compound & symmetry & case & theory & result & observed \\
\hline
Hf$_{3}$TiSe$_{8}$ & C2/m, No. 12 & two-dimensional crystal, 1-layer slab & PBE+D3(BJ) & heat of formation -1.15 eV/atom & - \\
SiGe & R-3m & - & SevenNet-l3i5 (machine-learned potential) & mean atomic volume 21.9 Å3/atom & - \\
GdO & F-43m & - & DFT-PBEsol & unit-cell parameter a 5.314 Å & - \\
VSe$_{2}$ & P-3m1, No. 164 & two-dimensional crystal, 5-layer & DFT (LDA) & vacuum work function 5.34 eV & VSe2 (P-3m1): work function = 5 eV (film, 1 layer, 300 K, synchrotron photoemission) \\